DFT results

DFT-PBEsol predicts that Zr4GeSb7 (Pm, #6) (+0.8% biaxial strain parallel to (001)) has an average volume per atom of 23 Å3/atom.
DFT-PBEsol gives rutile GeO2 (P42/mnm) (at 5 GPa) an average volume per atom of 9 Å3/atom. When GeO2 (P42/mnm) at ambient pressure is measured, the volume is 9.22 Å³/atom (diffraction).
DFT-PBEsol predicts that Ga2AlN3 (Cm, #8) (-1.5% [100] uniaxial strain) has an average volume per atom of 11 Å3/atom.
EAM (force field) gives 4H-Ag (P63/mmc) an average volume per atom of 17 Å3/atom. Measurements on it find a volume of 18.04 Å³/atom (diffraction).
PBE+U gives perovskite KZnF3 (Pm-3m) an average volume per atom of 14 Å3/atom. Measurements on it find a volume of 13.29 Å³/atom (diffraction).
non-SCC DFTB (tight binding) gives Si5C3 (P-43m, #215) (-1.5% biaxial strain parallel to (001)) an average volume per atom of 15 Å3/atom.
DFT-PBEsol predicts that TiWGe (P-62m) has an average volume per atom of 15 Å3/atom.
DFT-PBEsol gives silver hydrogen fluoride (R-3m, #166) an average volume per atom of 14 Å3/atom.